Simulation summary

indium gallium arsenide (InGa2As3) [No. 44], (100) surface, 8.1 Å thick film by rSCAN -> ionization potential 5.23 eV
zinc-blende CdTe [F-43m] by revPBE+D3(BJ) -> volume 34.2 Å³/atom [observed: volume 34.01 Å³/atom (diffraction)]
PbBr2 [Cmce], sheet, 1 layer by rev-vdW-DF2 -> electron affinity 4.40 eV
hafnium titanium nitride (HfTiN) [No. 65] by PET-MAD-S 1.6 (machine-learned potential) (remark: without LO-TO splitting) -> highest zone-center phonon 600 cm-1
YAl3N4 [Cmmm] by PBEsol0 -> calculated band gap 3.56 eV
GeSi2 [No. 12], (010) surface, 7.8-Å-thick slab passivated with hydrogen by PBE0@PBE -> ionization potential 5.38 eV
GeSb2Se4 [No. 160] by rev-vdW-DF2 -> lattice constant a 4.022 Å, lattice constant c 38.97 Å
2H-niobium disulfide, 2D sheet, 5-layer stack by PBE+D3(BJ) -> work function 6.11 eV
wurtzite InN [P63mc], (11-20) surface, 7.1 Å film by PBE+rVV10L -> ionization potential 5.39 eV
intermetallic RuCo4 [No. 12], (001) surface, 15.8 Å thick film by r2SCAN -> calculated band gap 0.00 eV
Ti3NiSi4 [Pm] by MS2 (remark: doubtful: it includes the strain energy of another functional's geometry) -> formation energy -0.44 eV/atom
cubic BaZrO3 [Pm-3m], neutral Zr vacancy, 40-atom cell, from the pure elements by PBEsol -> formation energy 16.40 eV
intermetallic InAl2 [No. 164], (10-10) surface, 10.6 Å thick film by PBE+D3(BJ) -> work function 4.05 eV
ordered Ge0.2Si0.8 [No. 8], neutral point defect V_Ge (site 2 of 2), 30-atom supercell, Ge-rich conditions by PBEsol -> formation energy 3.29 eV
intermetallic IrCo2Ni [No. 47], (110) surface, 4.2 Å thick film by r2SCAN (remark: not the ground state; doubtful: it includes the strain energy of another functional's geometry) -> surface energy 2.11 J/m2
intermetallic Ni2Cu3 [No. 12], (001) surface, 4.0 Å thick film by PBEsol (remark: doubtful: it includes the strain energy of another functional's geometry) -> surface energy 2.64 J/m2